MnSiO₃ (R-3, no. 148) (+1.6% equibiaxial strain in (0001)) was studied in PBEsol, where its computed E_g^dir equals 2.263 eV.
Within r2SCAN0+SOC, HgBe₇S₅Se₃ (P3m1, no. 156) is found to have a computed E_g^dir of 3.092 eV.
Within LDA (VWN), ordered Mg₀.₅Cd₀.₅S₀.₅Se₀.₅ (P3m1, no. 156) is found to have a computed E_g^dir of 1.192 eV.
RbNbS2 (P-6m2) was studied in r2SCAN, where its computed E_g^dir equals 1.300 eV.
When Mo0.5W0.5SSe (alloy, P63/mmc) is measured, the optical gap is 1.74 eV (nanostructure, UV-Vis absorbance). Within rVV10, ordered Mo₀.₅W₀.₅SSe (Cm, no. 8) is found to have a computed E_g^dir of 1.377 eV.
Within PBEsol, Mg₂HfO₄ (C2/m, no. 12) is found to have a computed E_g^dir of 3.797 eV.
Within sX-LDA, double perovskite Cs₂NaScBr₆ (Fm-3m, no. 225) is found to have a computed E_g^dir of 4.351 eV.
CsK₂ScP₂O₈ (P-3m1, no. 164) (uniaxial strain ∥ [11-20]: +2.4%, transverse dimensions constant) was studied in HSE06, where its computed E_g^dir equals 6.092 eV, its energy relative to the unstrained structure equals 4.116 meV/atom and its uniaxial stress σ (positive in tension) equals 3.587 GPa.
Experiment gives unstrained PbS0.5Se0.5 (alloy, Fm-3m) a band gap of 0.33 eV (300 K). ordered PbS₀.₅Se₀.₅ (C2/m, no. 12) (-1% equibiaxial strain in (001)) was studied in HSE06, where its computed E_g^dir equals 0.803 eV.
Mg₂Al₂S₃Te₂ (P-3m1, no. 164) was studied in r2SCAN+D3(BJ), where its computed E_g^dir equals 3.241 eV.
Na₃VS₂Se₂ (Fmm2, no. 42) was studied in HSE06, where its computed E_g^dir equals 1.669 eV.
Experimentally, CdSe (hexagonal, P63mc) has a band gap of 1.7 eV. CdSe (Pmmn, no. 59) was studied in M06-SX, where its computed E_g^dir equals 1.680 eV.
Within r2SCAN, B₂NP (P3m1, no. 156) (+3% equibiaxial strain in (10-10)) is found to have a computed E_g^dir of 0.644 eV.
GeSi3 (P2/m) was studied in PBEsol, where its computed E_g^dir equals 0.498 eV.
MgScNO (P4/mmm, no. 123) was studied in PBEsol, where its computed E_g^dir equals 0.756 eV.
ordered K₀.₅Na₀.₅TlI₂ (P2/m, no. 10) (uniaxial [100] strain of +1.5%) was studied in evGW@r2SCAN, where its computed E_g^dir equals 4.833 eV.
Within B3LYP, orthorhombic LaYO₃ (Pnma, no. 62) (under 9 GPa pressure) is found to have a computed E_g^dir of 6.701 eV.
BAlPSb (R3m) was studied in LAK, where its computed E_g^dir equals 1.905 eV.
IrPTe (P2₁3, no. 198) (in the IrAsTe lattice) was studied in HSE06, where its computed E_g^dir equals 2.168 eV.
Within PBE0, ordered Mg₀.₂₅Hg₀.₅Zn₀.₂₅Te (R3m, no. 160) is found to have a computed E_g^dir of 1.345 eV.
Within PBEsol, LiCa₂SbO (P4/mmm, no. 123) is found to have a computed E_g^dir of 0.204 eV.
When unstrained Ga2S3 (Cc) is measured, the band gap is 3.2 eV. Ga₂S₃ (Imm2, no. 44) (+0.5% equibiaxial strain in (001)) was studied in B1WC, where its computed E_g^dir equals 2.645 eV.
Ca₄OS₃ (Pmn2₁, no. 31) (+1.2% shear, axes [100] and [010]) was studied in HSE06, where its computed E_g^dir equals 3.896 eV, its energy relative to the unstrained structure equals 0.050 meV/atom and its stress in shear equals 0.053 GPa.
Be₃Zn₃S₅Se (P3m1, no. 156) was studied in HSE06, where its computed E_g^dir equals 3.365 eV.